Calculated properties

Compound & Space group & Case & Theory & Remark & Highest-frequency Γ mode without LO–TO splitting [1/cm] & experiment \\
\hline
Ag4OS & P-43m & - & MACE-MPA-0 (machine-learned potential) & without LO-TO splitting & 465 & - \\
O5 Ti1 W1 & No. 107 & - & MACE-MPA-0 (machine-learned potential) & without LO-TO splitting & 919 & - \\
vacancy-ordered double perovskite PdCs2I6 & - & - & DFT-PBE & without LO-TO splitting & 193 & - \\
Sc2ZnSi & P4/mmm & - & DFT-PBEsol & without LO-TO splitting & 278 & - \\
Li2 Nb1 S6 Ta1 & No. 146 & - & PET-MAD-S 1.6 (machine-learned potential) & without LO-TO splitting & 460 & - \\
InGaTe2 & R3m & - & SevenNet-l3i5+D3(BJ) (machine-learned potential) & without LO-TO splitting & 228 & - \\
Ge1 Si1 & No. 51 & uniaxially strained by -2.4% along [001], zero transverse strain & PET-MAD-S 1.6 (machine-learned potential) & without LO-TO splitting & 497 & Si0.5Ge0.5 (diamond-type random alloy, Fd-3m): highest zone-centre phonon = 490 cm⁻¹ (film, 300 K, Raman scattering) \\
α-aluminum hydride & - & - & PET-OMAD-S (machine-learned potential) & without LO-TO splitting & 1932 & - \\
B1 In1 P2 & No. 115 & - & revPBE & without LO-TO splitting & 627 & - \\
Co2 Cu1 O3 & No. 139 & - & SevenNet-0 (machine-learned potential) & not the ground state; doubtful: it relaxed to a cell whose proportions differ from the given one's by over 8%; without LO-TO splitting & 327 & - \\
Cd1 N2 Rb1 Sc1 & No. 115 & at the lattice parameters of RbMgScN$_{2}$ & DFT-PBE & without LO-TO splitting & 521 & - \\
Co2 Cu1 In1 & No. 156 & - & PET-OMat-S (machine-learned potential) & without LO-TO splitting & 257 & - \\
Al1 Ga1 N1 P1 & No. 156 & ε_[11$\bar{2}$0] = -1.2%, uniaxial & DFT (LDA) & without LO-TO splitting & 672 & - \\
Ba1 Ca1 Hf1 O6 Ti1 & No. 216 & - & DFT-r2SCAN & without LO-TO splitting & 842 & - \\
zinc silicon nitride & No. 160 & (0001) plane strained biaxially by +0.8% & DFT-PBE & without LO-TO splitting & 978 & - \\
In1 N3 Sc2 & No. 164 & (0001) plane strained biaxially by -1.2% & PET-MAD-S 1.6 (machine-learned potential) & without LO-TO splitting & 668 & - \\